Simulation summary

1. HfZr2NbO8 (hafnium zirconium niobium oxide) (space group P-4m2, tetragonal): WC (remark: doubtful) DOS within ~0.4 eV of EF 0.253 states/eV per atom
2. Mg3HgSTe3 (space group Pmm2, orthorhombic), under uniaxial strain of +1% in the [100] direction: PBEsol lattice parameter along the a axis 4.497 Å, lattice parameter b 8.961 Å, c lattice constant 6.139 Å, crystallographic density Dx 4.621 g cm⁻³, mean distance to the closest neighbouring atom 2.630 Å, shortest center-to-vertex distance in the S coordination polyhedron 2.445 Å
3. TiO2 (titanium oxide) (space group P3121, trigonal): PBE enthalpy of formation -2.98 eV per atom; vs expt.: TiO2 (tetragonal): formation enthalpy -945.4 kJ/mol (298 K)
4. AuGaBi2 (space group P4/mmm): PBEsol mean atomic volume 23.7 Å3/atom
5. NiFe (space group C2/m), +1.6% uniaxial strain along [001]: PBE DOS within ~0.2 eV of EF 0.878 states/eV per atom, mean magnitude of the group velocity on the Fermi surface 3.017 10⁵ m/s, degree of spin polarisation around EF -63.27 %, largest on-site spin moment 2.635 μB, E(ε) − E(0) 2.034 meV per atom, uniaxial tensile stress (negative in compression) 3.701 GPa; vs expt.: unstrained Fe0.5Ni0.5 (alloy, Fm-3m): ordered moment 2.6 μB (for Fe, neutron diffraction and magnetometry)
6. In2GaAlP2As2 (space group Pm, monoclinic), (010) in-plane biaxial strain of +3.6%: PBE E(ε) − E(0) 24.61 meV per atom, mean in-plane normal stress in the tension-positive convention 4.184 GPa
7. InAlO3 (indium aluminum oxide) (space group C2/m, monoclinic): PBEsol me* 0.24 m_0
8. zinc-blende GaAs: PBEsol computed Eg^dir 0.376 eV; vs expt.: band gap 1.4 eV (zincblende)
9. TaNbN2 (tantalum niobium nitride) (space group P-6, hexagonal), (0001) in-plane biaxial strain of -1%: PBE mean atomic volume 11.4 Å3/atom
10. InAlS3 (indium aluminum sulfide) (space group Cm, monoclinic): PBE+D3(BJ) computed bandgap energy 1.14 eV
11. intermetallic Mo12Pt2AgAl (space group P2/m, monoclinic): EAM (force field) mean atomic volume 16.3 Å3/atom
12. Ba2LuCr3O8 (space group P4/mmm): r2SCAN magnetic moment per atom 0.00 μ_B/atom
13. β-Sn (space group I41/amd, tetragonal), under uniaxial strain of -1.6% in the [110] direction: GFN1-xTB (tight binding) mean atomic volume 22.1 Å3/atom; vs expt.: unstrained Sn (I41/amd): volume 27.05 Å³/atom (diffraction)
14. ZrGeTe (space group P4/nmm, tetragonal), under uniaxial strain of -1.2% in the [001] direction: PET-OMat-S+D3(BJ) (machine-learned potential) E(ε) − E(0) 1.418 meV per atom, uniaxial tensile stress (negative in compression) -1.808 GPa
15. MnSe (manganese selenide) (space group P63/mmc, hexagonal): PBE+rVV10L (remark: not the ground state) enthalpy of formation -0.35 eV per atom; vs expt.: MnSe (Fm-3m): formation enthalpy -37 kcal/mol, or -0.802 eV/atom (298 K)
16. RbLaZr2O6 (rubidium lanthanum zirconium oxide) (space group Amm2, orthorhombic), (001) in-plane biaxial strain of +2.4%: PBE mean atomic volume 15.1 Å3/atom